{"formula": "rock-salt ScBi", "xc": "r2SCAN+rVV10", "V/N [A^3/atom]": 27}
{"formula": "B2 ScZn", "sg": "Pm-3m", "xc": "DFT (PBEsol)", "V/N [A^3/atom]": 18, "measured": "volume = 18.80 Å³/atom (diffraction)"}